ordered Ta0.5Nb0.5N [Pmma, No. 51] by DFT-r2SCAN -> electronic density of states near the Fermi level (within about 0.2 eV) 0.163 states/eV per atom
NiPt [P-6m2], +1.2% uniaxial strain along [0001] by DFT-r2SCAN -> magnetic moment 0.58 μB/atom; vs experiment: unstrained Ni0.5Pt0.5 (alloy, Fm-3m): saturation moment per atom 0.22 μB (average moment per atom)
ordered ZnS0.5Se0.5 [P3m1, No. 156] by DFT-PBE -> lowest zone-center optical phonon frequency (negative if imaginary) 60.82 cm⁻¹
AuAl [Pm-3m] by DFT (LDA) -> V/N 15.6 Å³ per atom
B1-molybdenum mononitride by DFT-PBEsol -> enthalpy of formation -0.24 eV atom⁻¹; vs experiment: MoN (phase not stated): formation enthalpy -17 kcal/mol
Ba3ZrTi2O9 [Cmm2, No. 35], at 2.5 GPa by DFT-PBEsol (remark: doubtful) -> hole effective mass (harmonic mean over directions) 1.151 m0
L12 Pd3Fe by DFT-PBEsol -> bulk modulus K 200 GPa; vs experiment: bulk modulus 183 GPa (atomically ordered cubic (Cu3Au type), high-pressure powder neutron diffraction)
Mg2Hg2SeTe3 [Pm] by DFT (LDA) -> V/N 31.8 Å³ per atom
LiBeAs [P4/nmm, No. 129], +1.5% biaxial strain in the (110) plane by SevenNet-0 (machine-learned potential) -> E(ε) − E(0) 0.516 meV atom⁻¹, mean in-plane stress σ∥ (positive = tensile) 0.354 GPa
Ti2P2As3Br3 [Cm] by PBE+D3(BJ) -> V/N 21.9 Å³ per atom
AuInAl [F-43m] by DFT-PBE -> electronic density of states near the Fermi level (within about 0.2 eV) 0.309 states/eV per atom, mean Fermi speed 11.70 10⁵ m/s, Voigt–Reuss–Hill shear modulus 23.28 GPa, Hill-averaged Young's modulus 63.52 GPa, C11 102.5 GPa, C12 65.67 GPa
MoSeTe [P-6m2, No. 187] by rev-vdW-DF2 -> V/N 22.8 Å³ per atom